SevenNet-0 (machine-learned potential) run on tetragonal Cd₂La₃In [P4/mmm, #123] finished: lowest optical-branch frequency at the BZ center (negative for an imaginary mode) = 34.74 cm-1
HSEsol run on tetragonal TaNbCu₃Al₃ [P4mm, #99] finished: average DOS within approximately ±0.2 eV of the Fermi level = 0.338 states/eV per atom, G_VRH = 71.77 GPa, Young's modulus (Voigt–Reuss–Hill average) = 185.7 GPa, elastic tensor component C11 = 221.3 GPa, elastic tensor component C12 = 124.2 GPa, elastic tensor component C13 = 112.1 GPa
GFN1-xTB (tight binding) run on trigonal GeBi₄Te₇ [P3̄m1, #164], uniaxially strained by -2.4% along [112̄0] finished: lowest optical-branch frequency at the BZ center (negative for an imaginary mode) = -151.0 cm-1
DFT-PBEsol run on orthorhombic Sr₂CdAsSb [Cmc2₁, #36], biaxial ε_∥ = +1%, (010) plane finished: lowest optical-branch frequency at the BZ center (negative for an imaginary mode) = 49.30 cm-1
DFT-r2SCAN run on MgBePH [P3m1] finished: E_form = -0.39 eV per atom
DFT-r2SCAN run on monoclinic CsRb₂InBr₄ [P2/m, #10] (remark: without LO-TO splitting) finished: highest-frequency Γ mode without LO–TO splitting = 101 cm-1
GAM run on trigonal CaTlO₆Br [P312, #149], fixed CaTlO₆I cell (remark: doubtful) finished: orientationally averaged electronic relative permittivity ε_r,∞ = 4.803, long-wavelength index of refraction (isotropic average) = 2.192
DFT-HSE06 run on trigonal CaIrRhO₆ [P312, #149] finished: magnetization M = 0.44 Bohr magnetons per atom
PET-OMat-S+D3(BJ) (machine-learned potential) run on GaAlN2 [Pmmn] finished: average volume per atom = 8.8 Å³ per atom
DFT-HSE06 run on tetragonal Ir₄Ni₂AlIn₅ [I4/mmm, #139] finished: calculated electronic band gap = 0.00 eV
DFT-PBEsol run on cubic BAs [F-43m], at 12 GPa finished: orientationally averaged electronic relative permittivity ε_r,∞ = 9.615, long-wavelength index of refraction (isotropic average) = 3.101, refractive index difference n_e − n_o = 0.000 [experimental value: BAs (F-43m) at ambient pressure: refractive index 3.04 (at 908 nm, Fabry-Perot interference)]
DFT-r2SCAN run on Mg2SrWO6 [C2/m] finished: direction-averaged hole mass m_h (harmonic mean) = 1.753 mₑ
PET-OMat-S (machine-learned potential) run on rhombohedral Mg₂AuZn₃ [R3̄m, #166] finished: lowest optical-branch frequency at the BZ center (negative for an imaginary mode) = 39.37 cm-1
DFT-HSE06 run on Ti3TaN [Pm-3m] finished: average DOS within approximately ±0.2 eV of the Fermi level = 0.360 states/eV per atom, G_VRH = 104.2 GPa, Young's modulus (Voigt–Reuss–Hill average) = 265.3 GPa, elastic tensor component C11 = 289.7 GPa, elastic tensor component C12 = 147.5 GPa, elastic tensor component C44 = 134.7 GPa
DFT-HSE06 run on tetragonal Cd₂BaP₂ [I4/mmm, #139] finished: calculated minimum direct band gap = 0.974 eV [experimental value: Cd2BaP2 (P-3m1): band gap 1.51 eV (extrapolated with Varshni's formula, for 0 K, by photoluminescence)]
r²SCAN+rVV10+SOC run on triclinic ZrAuBr₆ [P1̄, #2] finished: average DOS within approximately ±0.2 eV of the Fermi level = 0.562 states/eV per atom